Computed values

At the r2SCAN meta-GGA level, MgC₂ in C2/c shows an atomic volume of 12.2 Å3/atom.

At the PW91 level, CoAgZn₂ in P4/mmm (+1% biaxial strain in the (001) plane, other dimensions held) (remark: without LO-TO splitting) shows a maximum zone-center phonon frequency (no LO-TO splitting) of 229 cm^-1.

According to LAK, HfGeSi₂O₈ in I4̄m2 (-3% biaxial strain in the (001) plane) has a hole effective mass m_h* harmonically averaged over directions of 1.729 m₀.

According to DFT (PBE), Cd₄Bi₆ICl in C2 (remark: doubtful: the gap is so narrow that the bands may be inverted) has a hole effective mass m_h* harmonically averaged over directions of 0.253 m₀.

According to HSE06 hybrid DFT, brookite TiO2 in Pbca (-3% uniaxial strain along [001]) has a calculated smallest valence-to-conduction band gap at the same k-point of 3.751 eV. As measured, unstrained TiO2 (brookite, Pbca) has a band gap of 3.2 eV (approximate).

At the SevenNet-l3i5 (machine-learned potential) level, rock-salt SnTe in Fm-3m shows an atomic volume of 33.0 Å3/atom. In the lab, it shows a volume of 31.55 Å³/atom (diffraction).

At the DFT (PBE) level, filled skutterudite BaFe₄Sb₁₂ shows a lattice parameter along the a axis of 9.240 Å. Measurements on BaFe4Sb12 (Im-3) find a = 9.18 Å (powder, 3 K, diffraction).

At the PBE0@PBE level, a two-dimensional crystal of WSSe (-1.5% biaxial strain in its plane) (remark: doubtful) shows an E_vac − E_VBM of 5.57 eV.

At the PET-MAD-S 1.6 (machine-learned potential) level, Hf2Zr2C3P in R-3m shows a bulk modulus of 190 GPa.

According to WC, α-GeTe has an elastic stiffness constant C33 of 72.42 GPa and an elastic stiffness constant C44 of 50.53 GPa.

According to PET-OMAD-S (machine-learned potential), Mg₂Pb in Fm3̄m has an atomic volume of 26.5 Å3/atom. As measured, it has a volume of 26.38 Å³/atom (293 K, diffraction).

According to HSE06@PBE, MgHgW₂O₈ in P2 has a calculated electronic band gap of 4.09 eV.

At the DFT (PBEsol) level, AgLiS in Cmcm (-1% biaxial strain in the (010) plane) shows a calculated smallest valence-to-conduction band gap at the same k-point of 1.689 eV.

At the rev-vdW-DF2 level, Ta₂Nb₄C₃ in P3̄m1 (-0.75% uniaxial strain along [1-100]) shows an atomic volume of 14.0 Å3/atom.

According to DFT (PBEsol), Ti₂Pt₂S₇Se in Cm has an atomic volume of 19.1 Å3/atom.

At the PBE+U level, Cr₂AlF₉ in Cmcm shows an atomic volume of 14.2 Å3/atom.

According to PET-MAD-S 1.6 (machine-learned potential), Ta₄V₃C₇ in R3̄m has a wavenumber of the lowest-lying optical phonon at the Brillouin zone centre (negative if imaginary) of 61.66 cm^-1.

At the DFT (PBE) level, ScAgV₂O₆ in I4̄2m shows a total magnetic moment per atom of 0.20 μB/atom.

At the DFT (PBE) level, Ta2W2Mo in I4mm (+1% biaxial strain in the (001) plane) shows an electronic DOS in a window of about ±0.2 eV centered on the Fermi energy of 0.524 states/eV per atom, a strain energy per atom of 4.337 meV/atom and an average in-plane stress (tensile positive) of 4.426 GPa.

According to PBE0, KFeCl₄ in P2₁/c (no spin) (remark: doubtful: the run may have ended in a false, metastable or unconverged electronic or spin state) has a calculated electronic band gap of 3.17 eV.

According to DFT (PBE), SrAl4 in I4/mmm (remark: doubtful: it includes the strain energy of another functional's geometry) has an E_form of -0.24 eV per atom.

At the GW (G₀W₀@PBE) level, zinc-blende CdTe in F4̄3m (+0.5% uniaxial strain along [001]) shows a calculated electronic band gap of 1.26 eV. Experimentally, unstrained CdTe (F-43m) has a band gap of 1.45 eV (298 K).

At the HSE06@PBE level, AlBN₂ in Amm2 (at 4 GPa) shows a calculated electronic band gap of 3.95 eV.

At the r2SCAN meta-GGA level, BaCaHf₂O₆ in P4/mmm shows a calculated electronic band gap of 4.22 eV.

At the r²SCAN+D3(BJ)-ATM level, 2H-AlP (+3% uniaxial strain along [1-100]) shows a wavenumber of the lowest-lying optical phonon at the Brillouin zone centre (negative if imaginary) of 109.7 cm^-1 and an ε_∞ (isotropic average) of 7.399. When unstrained AlP (zinc-blende, F-43m) is measured, the electronic permittivity is 7.5.

At the Tersoff (force field) level, Ge₃Si₁₃ in Cm (+1% uniaxial strain along [100]) shows a strain energy per atom of 1.050 meV/atom and an axial stress under uniaxial loading (tensile positive) of 1.634 GPa.

According to DFT (PBEsol), Pb₄SnS₅ in I4/mmm has an atomic volume of 25.3 Å3/atom.

At the SCAN level, Zr₂Si₃C₅ in P3m1 shows a hole effective mass m_h* harmonically averaged over directions of 0.474 m₀.

According to r2SCAN meta-GGA, HfZr₄TiN₆ in Cm (-3.6% biaxial strain in the (100) plane) has an electronic DOS in a window of about ±0.4 eV centered on the Fermi energy of 0.275 states/eV per atom, a strain energy per atom of 47.64 meV/atom and an average in-plane stress (tensile positive) of -19.25 GPa.

At the GLLB-SC level, monoclinic InGaO₃ in C2/m (at 10 GPa) shows a calculated smallest valence-to-conduction band gap at the same k-point of 4.059 eV. Measurements on InGaO3 (β-Ga2O3 type, C2/m) at ambient pressure find a band gap of 3.3 eV (approximate).

At the HSE06 hybrid DFT level, wurtzite GaP in P6₃mc shows a calculated electronic band gap of 2.22 eV. Experiment gives GaP (P63mc) a band gap of 2.19 eV (nanostructure, film, 10 K, photoluminescence excitation).

At the DFT (PBEsol) level, FeSi-type RuSi in P213 shows a bulk modulus of 229 GPa.